DFT results

| Formula | Space group | System | Functional | Remark | Result | experimental value |
|---|---|---|---|---|---|---|
| Ge3SO6 | No. 63 | pressurized to 2 GPa | rev-vdW-DF2 | - | a 9.763 Å; lattice parameter b 10.62 Å; unit cell dimension c 5.466 Å; crystallographic density Dx 4.057 g/cm³; mean distance to the closest neighbouring atom 1.759 Å; shortest Ge nearest-neighbour distance 1.988 Å | - |
| L10 FePt | P4/mmm | at 10 GPa | WC | - | DOS near EF (about ±0.2 eV) 0.597 states/eV per atom; average Fermi velocity 5.363 10⁵ m/s; spin polarisation near the Fermi level -34.83 %; maximum atom-resolved spin moment 2.858 μ_B | FePt (P4/mmm): ordered moment 2.8 μB (for Fe, by neutron diffraction, on a bulk sample) |
| PbHfO3 | Pm-3m | on the lattice of PbTiO3 | DFT (r2SCAN) | - | theoretical lowest direct band-gap energy E_dir 2.960 eV | unstrained PbHfO3 (perovskite, Pbam): band gap 3.4 eV (optical measurement) |
| Ta2NbCo9 intermetallic | No. 123 | pressurized to 5 GPa | DFT-PBEsol | - | cell volume per atom 11.4 Å³ per atom | - |
| strontium hafnium oxide SrHfO3 | No. 63 | under uniaxial strain of +1% in the [100] direction, other dimensions fixed | DFT-PBE | - | theoretical Eg 3.96 eV | unstrained SrHfO3 (cubic perovskite, Pm-3m): band gap 6.1 eV |
| Cd4SeTe3 | No. 25 | - | PBEsol+D3(BJ) | - | theoretical lowest direct band-gap energy E_dir 0.523 eV | - |
| Mg3PdCu8 intermetallic | No. 115 | - | SevenNet-l3i5 (machine-learned potential) | - | formation energy -0.16 eV atom⁻¹ | - |
| HgZnTe2 | R3m | - | PET-OMAD-S (machine-learned potential) | - | cell volume per atom 31.2 Å³ per atom | - |
| potassium manganese hydride KMnH3 | No. 221 | non-spin-polarized | DFT (r2SCAN) | doubtful | DOS near EF (about ±0.4 eV) 0.900 states/eV per atom | - |
| cesium indium iodide CsInI2 | No. 164 | - | MACE-MPA-0 (machine-learned potential) | - | formation energy -1.11 eV atom⁻¹ | - |
| zirconium niobium oxide ZrNbO4 | No. 4 | - | DFT-PBEsol | doubtful: it includes the strain energy of another functional's geometry | formation energy -3.05 eV atom⁻¹ | - |
| stannite Cu2CdSnSe4 | I-42m | -1.6% biaxial strain in the (001) plane | DFT (r2SCAN) | - | theoretical Eg 0.00 eV | unstrained Cu2CdSnSe4 (stannite, I-42m): band gap 0.94 eV (300 K, direct, average or recommended value) |
| CoNi3B2 | C2 | - | MACE-MPA-0 (machine-learned potential) | - | VRH shear modulus G 102.2 GPa; E_Hill 269.4 GPa; Hill-averaged Poisson ratio 0.317; longitudinal wave velocity of the polycrystalline aggregate 6.869 km s⁻¹; transverse wave speed cT in a polycrystalline solid 3.554 km s⁻¹; θD from elastic constants 574.3 K | - |
| cubic GeSe | - | - | DFT-PBEsol | - | cell volume per atom 21.5 Å³ per atom | GeSe (Pnma): volume 22.91 Å³/atom (diffraction) |
| RuFeAl2 intermetallic | No. 123 | pressurized to 2 GPa | DFT-PBEsol | - | theoretical Eg 0.00 eV | - |
| lanthanum cerium oxide LaCeO3 | No. 156 | (0001) biaxial strain, ε∥ = +2.4%, ε⊥ = 0 | DFT-PBEsol | - | mean distance to the closest neighbouring atom 2.405 Å; shortest La nearest-neighbour distance 2.385 Å; first-shell La bond distance (max.) 2.703 Å | - |